Calculated properties

When ZrTiO4 (Pmmm, orthorhombic) (-1% uniaxial strain parallel to [001]) is calculated with rigid-ion Morse (force field), the cell volume per atom is 11.7 A^3/atom.
When NbO2F (P4/mmm, tetragonal) is calculated with GW (G0W0@PBE), the calculated direct gap Eg,dir is 3.304 eV. Experiment gives NbO2F (alloy, Pm-3m) a band gap of 3.1 eV (diffuse reflectance).